Simulation summary

Crystal	Symmetry	System	Functional	Result	experimental value
Y6Au5Sn	Cmmm	neutral point defect Y_i, 36-atom cell	HISS	density of states within about 0.4 eV of the Fermi level 0.472 states/eV per atom	-
Ga4SiO8(110)	C2/m	8.5 Å film	DFT-PBEsol	surface energy 1.28 J/m2	-
Ti4Pt3NiGe4	P-4m2	-	MACE-MPA-0 (machine-learned potential)	bulk modulus 154 GPa	-
HfTi4MoN6(100)	C2/m	9.1 Å film	DFT-PBEsol	surface energy 2.68 J/m2	-
Mo4As3P	Pm	Ni substituting for As (site 1 of 3), 1 in 12	BEEF-vdW	density of states within about 0.4 eV of the Fermi level 0.641 states/eV per atom	-
Sc4Hf3Zr3Co4	P-1	-	HSE12	calculated band gap 0.00 eV	-
Fe3Ge	Pm-3m	-	HSE12	density of states within about 0.4 eV of the Fermi level 0.341 states/eV per atom; spin polarisation near the Fermi level -47.13 %; largest spin moment on one atom 3.054 μB	ordered moment = 2.2 μB (for Fe, magnetization and Mossbauer spectroscopy)
Ta2TiPt2Se10	Cm	-	r2SCAN+D3(BJ)	volume 22.0 Å³/atom	-
WRh8(110)	I4/mmm	11.4 Å film	DFT-PBEsol	work function 4.96 eV	-
CaCu6Si2	P4/mmm	-	vdW-DF3-opt1	density of states within about 0.4 eV of the Fermi level 0.295 states/eV per atom	-
Ti2TaNbC3(11-20)	R3m	4.6 Å film	DFT-r2SCAN	density of states within about 0.2 eV of the Fermi level 0.667 states/eV per atom	-
LaMoN2	P4/mmm	-	DFT-r2SCAN	volume 14.4 Å³/atom	-
Y6As5Bi	C2/m	neutral H interstitial, 36-atom cell	DFT-r2SCAN	largest shift of a host atom 0.188 Å	-
LaO3(001)	Cmcm	4.2 Å film	DFT-r2SCAN	surface energy 0.57 J/m2	-
LaNiCuSi2	-	film, in (100) orientation,, about 8 Å thick (on the ordered crystal's own axes), with Ag for the outermost Cu	SOGGA	density of states within about 0.2 eV of the Fermi level 0.585 states/eV per atom	-
CrSnO2	P6_3/mmc	neutral point defect Sn_Cr, 32-atom cell	DFT (LDA)	density of states within about 0.4 eV of the Fermi level 0.151 states/eV per atom; spin polarisation near the Fermi level 17.20 %; net spin moment of the cell 20.74 μB; largest spin moment on one atom 3.052 μB	-